Simulation summary

According to r2SCANh, AsBePSn in Cc has a calculated band gap of 1.5 eV. According to r2SCAN+U, manganese(II) orthogermanate (Mn₂GeO₄) in Pnma has a calculated band gap of 1.9 eV. In the lab, SSeSn (alloy, P-3m1) shows a band gap of 1.59 eV (nanostructure, diffuse reflectance). At the DFT-HSE06 level, 1T-SSeSn shows a calculated band gap of 1.6 eV. At the DD-r2SCANH with spin-orbit coupling level, copper zinc indium sulfide (Cu₂ZnIn₂S₅) in C222₁ shows a calculated band gap of 1.5 eV. According to DFT-HSE06, magnesium zinc platinum oxide (MgZnPtO₄) in P4₁22 has a calculated band gap of 3.5 eV. At the DFT-HSE06 level, Cd₃STe₂ in Imm2 shows a calculated band gap of 1.4 eV. At the DD-RSH-CAM with spin-orbit coupling level, K2In2Te3 in C2/m shows a calculated band gap of 2.0 eV. At the HSEsol level, ordered Mg₀.₅Hg₀.₅Se in I4̄2d shows a calculated band gap of 1.6 eV. Experimentally, Ba0.5Sr0.5TiO3 (alloy, Pm-3m) has an optical gap of 3.05 eV (film, spin-coated at 5500 rpm on Si, annealed at 850 C, Tauc plot from reflectance). At the r2SCANh level, BaSrTi2O6 in P4mm shows a calculated band gap of 3.1 eV. At the DFT-r2SCAN level, Y3ScO6 in R-3 shows a calculated band gap of 5.2 eV. At the DFT-r2SCAN level, calcium gallium oxide (Ca₂Ga₂O₅) in Ima2 shows a calculated band gap of 3.0 eV. According to DFT-r2SCAN, Sc3SiN2 in P63/mmc has a calculated band gap of 0.0 eV. As measured, Cd0.8Zn0.2Te (alloy, F-43m) has an optical gap of 1.57 eV (300 K, transmission cut-on energy, optical transmission). At the DFT-HSE06 level, ordered Cd₀.₈Zn₀.₂Te in R3m shows a calculated band gap of 1.5 eV. As measured, RuTe2 (phase not stated) has a band gap of 0.25 eV (thermal gap). At the DFT-r2SCAN level, marcasite-type ruthenium ditelluride in Pnnm shows a calculated band gap of 0.5 eV. At the DD-r2SCANH with spin-orbit coupling level, LaO₄Y in Cm shows a calculated band gap of 6.5 eV. According to DFT-HSE06, LaO₆RuSrZn in Pc has a calculated band gap of 2.6 eV. At the an optimally tuned hybrid with spin-orbit coupling level, SrSn3S4 in Pm shows a calculated band gap of 1.2 eV. At the r2SCANh level, copper beryllium gallium telluride (CuBe₂GaTe₄) in I4̄ shows a calculated band gap of 1.6 eV. According to r2SCANh, magnesium aluminum nitride (Mg₃Al₂N₄) in C2/c has a calculated band gap of 4.2 eV. Measurements on BiTaO4 (phase not stated) find a band gap of 2.7 eV. According to r2SCANh, BiTaO4 in Pnna has a calculated band gap of 4.4 eV. According to DFT-HSE06, Cu₂S₃SiTeZn in Cm has a calculated band gap of 1.9 eV. At the DFT-HSE06 level, AgAlSTe in Cc shows a calculated band gap of 2.4 eV. According to DFT-HSE06, BaC₂CdO₆ in R3̄ has a calculated band gap of 5.5 eV. At the DD-r2SCANH with spin-orbit coupling level, PbFCl-type zirconium oxide sulfide shows a calculated band gap of 1.7 eV. At the DFT-HSE06 level, SVPO (Ag₂VO₂(PO₄)) in C2/m shows a calculated band gap of 3.2 eV. At the DFT-r2SCAN level, HgNa₂SiTe₄ in I4̄ shows a calculated band gap of 1.8 eV. According to DFT-HSE06, manganese fluoride (Mn₇F₁₆) in R3̄ has a calculated band gap of 1.5 eV. According to DFT-HSE06, Ag₂HgS₄Si in Pmn2₁ has a calculated band gap of 1.7 eV. According to r2SCANh, pyrochlore lutetium dititanate in Fd3̄m has a calculated band gap of 4.0 eV. According to DFT-HSE06, ordered Hg₀.₅Zn₀.₅Se₀.₅S₀.₅ in R3m has a calculated band gap of 0.8 eV. According to DD-RSH-CAM with spin-orbit coupling, zinc beryllium sulfide (Zn₄BeS₅) in I4̄ has a calculated band gap of 4.5 eV. In the lab, Mg2GeO4 (spinel, Fd-3m) shows an optical gap of 5.1 eV (film, spectroscopic ellipsometry). At the DFT-r2SCAN level, Mg2GeO4 in P4122 (no spin) shows a calculated band gap of 4.6 eV.